Task: estimate the EAM (force field) result for CuAl5 (Pmmm, No. 47) (remark: without LO-TO splitting).
Answer: highest-frequency Γ mode without LO–TO splitting 291 cm^-1

Task: estimate the HSE result for WTaCu2 (P-6m2, No. 187) (remark: without LO-TO splitting).
Answer: highest-frequency Γ mode without LO–TO splitting 211 cm^-1

Task: estimate the LDA result for In2Se (P-3m1, No. 164) (-0.5% biaxial strain in the (11-20) plane) (remark: without LO-TO splitting).
Answer: highest-frequency Γ mode without LO–TO splitting 139 cm^-1

Q: What does PET-OMat-S (machine-learned potential) give for LaAg2HgSi (I4mm, No. 107) (remark: without LO-TO splitting)?
A: The highest-frequency Γ mode without LO–TO splitting is 258 cm^-1.

Task: estimate the SevenNet-l3i5 (machine-learned potential) result for CaMn2P2 (P-3m1) (-0.75% uniaxial strain along [0001]) (remark: without LO-TO splitting).
Answer: highest-frequency Γ mode without LO–TO splitting 355 cm^-1

Task: estimate the MACE-MPA-0 (machine-learned potential) result for dhcp Pd (+1.6% uniaxial strain along [11-20]) (remark: without LO-TO splitting).
Answer: highest-frequency Γ mode without LO–TO splitting 199 cm^-1

Q: What does PET-MAD-S 1.6 (machine-learned potential) give for ordered Sn0.5Ge0.2Si0.3 (Imm2, No. 44) (remark: without LO-TO splitting)?
A: The highest-frequency Γ mode without LO–TO splitting is 408 cm^-1.

Q: What does r²SCAN give for TiNiSi4 (R-3m, No. 166) (+1.5% uniaxial strain along [11-20], other dimensions held) (remark: without LO-TO splitting)?
A: The highest-frequency Γ mode without LO–TO splitting is 418 cm^-1.

Q: What does SG4 give for ordered CdGe0.5Si0.5As2 (I-4, No. 82) (at 6 GPa) (remark: without LO-TO splitting)?
A: The highest-frequency Γ mode without LO–TO splitting is 419 cm^-1.

Q: What does LDA give for TaRh2Al (P4/mmm, No. 123) (remark: without LO-TO splitting)?
A: The highest-frequency Γ mode without LO–TO splitting is 349 cm^-1.

Q: What does GGA-PBEsol give for V5Fe (P4/mmm, No. 123) (remark: without LO-TO splitting)?
A: The highest-frequency Γ mode without LO–TO splitting is 320 cm^-1.

Q: What does r²SCAN give for ordered Cd0.25Zn0.75O (Pmm2, No. 25) (remark: without LO-TO splitting)?
A: The highest-frequency Γ mode without LO–TO splitting is 542 cm^-1.

Task: estimate the LDA result for PbAt2 (P6_3mc, No. 186) (-1.2% uniaxial strain along [11-20]) (remark: without LO-TO splitting).
Answer: highest-frequency Γ mode without LO–TO splitting 116 cm^-1

Task: estimate the PET-OMat-S (machine-learned potential) result for HgBe3Se4 (P-43m) (remark: without LO-TO splitting).
Answer: highest-frequency Γ mode without LO–TO splitting 495 cm^-1

Q: What does r²SCAN give for TiPt4Al (Cmmm) (+3% biaxial strain in the (001) plane, other dimensions held) (remark: without LO-TO splitting)?
A: The highest-frequency Γ mode without LO–TO splitting is 338 cm^-1.

Q: What does r²SCAN give for ZrTiSi2O8 (C222) (remark: without LO-TO splitting)?
A: The highest-frequency Γ mode without LO–TO splitting is 903 cm^-1.

In the lab, AlN (F-43m) shows a highest zone-centre phonon of 646 cm⁻¹ (film, infrared spectroscopic ellipsometry).
Q: What does GGA-PBEsol give for AlN (Fm-3m) (-1.2% biaxial strain in the (001) plane) (remark: without LO-TO splitting)?
A: The highest-frequency Γ mode without LO–TO splitting is 515 cm^-1.

Q: What does GGA-PBEsol give for CaMg2Pd3 (P4/mmm, No. 123) (on the lattice of CaMg2Ag3) (remark: without LO-TO splitting)?
A: The highest-frequency Γ mode without LO–TO splitting is 239 cm^-1.

Q: What does GFN1-xTB (tight binding) give for Nb (Fddd, No. 70) (at 3 GPa) (remark: without LO-TO splitting)?
A: The highest-frequency Γ mode without LO–TO splitting is 167 cm^-1.

Task: estimate the GGA-PBEsol result for ordered CdS0.5Se0.5 (R3m, No. 160) (remark: without LO-TO splitting).
Answer: highest-frequency Γ mode without LO–TO splitting 263 cm^-1

Q: What does PET-MAD-S 1.6 (machine-learned potential) give for TiCu3S4 (I-42m, No. 121) (remark: without LO-TO splitting)?
A: The highest-frequency Γ mode without LO–TO splitting is 387 cm^-1.

Q: What does EAM (force field) give for Ti3MoAl2 (P-3m1, No. 164) (remark: without LO-TO splitting)?
A: The highest-frequency Γ mode without LO–TO splitting is 272 cm^-1.

Q: What does HSE06+D3 give for CuAu-ordered CuAlSe2 (-0.8% uniaxial strain along [110]) (remark: without LO-TO splitting)?
A: The highest-frequency Γ mode without LO–TO splitting is 385 cm^-1.

Q: What does r2SCAN+D4 give for KInO2 (P63/mmc) (+2% biaxial strain in the (11-20) plane) (remark: without LO-TO splitting)?
A: The highest-frequency Γ mode without LO–TO splitting is 509 cm^-1.

Task: estimate the vdW-DF3-opt1 result for SrGe2Bi (P4/mmm, No. 123) (remark: without LO-TO splitting).
Answer: highest-frequency Γ mode without LO–TO splitting 159 cm^-1

Q: What does GGA-PBEsol give for Ba4MgTe5 (R-3m) (remark: without LO-TO splitting)?
A: The highest-frequency Γ mode without LO–TO splitting is 198 cm^-1.

Task: estimate the GGA-PBEsol result for LaCu2Ga3 (P6/mmm, No. 191) (-0.8% biaxial strain in the (10-10) plane) (remark: without LO-TO splitting).
Answer: highest-frequency Γ mode without LO–TO splitting 252 cm^-1

Q: What does r²SCAN give for ordered Ga0.5Al0.5N (P4/mmm, No. 123) (at 12 GPa) (remark: without LO-TO splitting)?
A: The highest-frequency Γ mode without LO–TO splitting is 718 cm^-1.

Task: estimate the MACE-MPA-0 (machine-learned potential) result for Sr2AgCuO4 (C2/m) (remark: without LO-TO splitting).
Answer: highest-frequency Γ mode without LO–TO splitting 518 cm^-1

Q: What does LDA give for D022 TaAl3 (remark: without LO-TO splitting)?
A: The highest-frequency Γ mode without LO–TO splitting is 372 cm^-1.

Q: What does Stillinger-Weber (force field) give for ordered Cd0.5Zn0.5Se0.25Te0.75 (Pmm2, No. 25) (remark: without LO-TO splitting)?
A: The highest-frequency Γ mode without LO–TO splitting is 294 cm^-1.

Q: What does GGA-PBEsol give for Li2CdSnBr6 (R3) (-0.75% biaxial strain in the (10-10) plane) (remark: without LO-TO splitting)?
A: The highest-frequency Γ mode without LO–TO splitting is 246 cm^-1.